Zr2VN3 [C2/m], (001) plane strained biaxially by +1% by PBEsol => volume 11.1 Å³ per atom
Mo2Pd3 [Cmcm] by PET-OMAD-S (machine-learned potential) => volume 14.7 Å³ per atom
MgCd5S6 [P3m1] by BLYP+D3 => volume 25.3 Å³ per atom
NbN [P-62m] by MACE-MPA-0 (machine-learned potential) => volume 11.6 Å³ per atom [measured: NbN (Fm-3m): volume = 10.57 Å³/atom (diffraction)]
In2AlGaO6 [Cm], -1.6% biaxial strain in the (001) plane by PBEsol => volume 11.1 Å³ per atom
Ti3C2Si MAX phase, (0001) plane strained biaxially by -0.8% by PBEsol => volume 11.6 Å³ per atom [measured: unstrained Ti3C2Si (P63/mmc): volume = 11.89 Å³/atom (diffraction)]
ordered Mg0.125Zn0.875O [C2/m], (001) plane strained biaxially by +0.5% by PET-OMAD-S (machine-learned potential) => volume 9.7 Å³ per atom
NbMoTe4 [P-6m2] by rev-vdW-DF2 => volume 25.9 Å³ per atom
PbGe4S5 [I4/mmm] by PET-OMat-S (machine-learned potential) => volume 22.3 Å³ per atom
Hg [R-3m] by PET-MAD-S 1.6 (machine-learned potential) => volume 26.9 Å³ per atom [measured: Hg (P21/c): volume = 45.13 Å³/atom (diffraction)]
MgZrRuIn [P4mm] by PBEsol => volume 18.8 Å³ per atom
Fe3CoNi8 [P2/m], (010) plane strained biaxially by +3% by MEAM (force field) => volume 11.6 Å³ per atom
SiO2 [P6222] by PBE => volume 14.0 Å³ per atom [measured: volume = 13.23 Å³/atom (diffraction)]
TaRu3 [Pm-3m] by SevenNet-0 (machine-learned potential) => volume 14.9 Å³ per atom
Ga3Al3NP5 [Cm], [010] axis strained uniaxially by +1% by GFN1-xTB (tight binding) => volume 20.5 Å³ per atom
ordered AlP0.5Sb0.5 [R3m], (0001) plane strained biaxially by -1.6% by PET-MAD-S 1.6 (machine-learned potential) => volume 24.2 Å³ per atom
Ti2TaPd3Ge3 [Amm2] by LAK => volume 16.3 Å³ per atom
Pt3NiGe2Si2 [Pm] by PET-OMat-S (machine-learned potential) => volume 15.3 Å³ per atom
Cs4PbCl6 [R-3c], (11-20) plane strained biaxially by -1.6% by PET-OMAD-S (machine-learned potential) => volume 36.1 Å³ per atom
PbSiP2 [P3m1], (0001) plane strained biaxially by -1.6% by SevenNet-l3i5+D3(BJ) (machine-learned potential) => volume 24.2 Å³ per atom
Sc2YN3 [P-3m1] by SevenNet-l3i5 (machine-learned potential) => volume 12.6 Å³ per atom
BaCu [Pm-3m] by MACE-MPA-0 (machine-learned potential) => volume 31.2 Å³ per atom
C15b Laves phase MgCu4Sn, [110] axis strained uniaxially by -2% by PBEsol => volume 14.0 Å³ per atom
BaTiO3 [I4/m], (001) plane strained biaxially by -1% by PET-OMat-S (machine-learned potential) => volume 15.7 Å³ per atom [measured: unstrained BaTiO3 (R3m): volume = 12.84 Å³/atom (diffraction)]
WSSe [P-6m2], (0001) plane strained biaxially by -3% by GFN1-xTB (tight binding) => volume 17.0 Å³ per atom
Y2AlBN4 [Pm] by PET-OMat-S (machine-learned potential) => volume 11.6 Å³ per atom
In2AlP2As [P3m1] by PBE => volume 25.4 Å³ per atom
ScB12 [Fm-3m], -2.25% biaxial strain in the (110) plane by PET-MAD-S 1.6 (machine-learned potential) => volume 7.5 Å³ per atom [measured: unstrained ScB12 (Fm-3m): volume = 7.80 Å³/atom (diffraction)]
Ge2Si [C2/m] by AM05 => volume 22.0 Å³ per atom
AlN by PBEsol => volume 10.5 Å³ per atom [measured: volume = 10.43 Å³/atom (diffraction)]
RbAlO2 [Fd-3m] by PET-OMAD-S (machine-learned potential) => volume 16.3 Å³ per atom [measured: volume = 15.47 Å³/atom (diffraction)]
GdSb [I4/mmm] by r²SCAN => volume 30.8 Å³ per atom [measured: GdSb (Fm-3m): volume = 30.04 Å³/atom (diffraction)]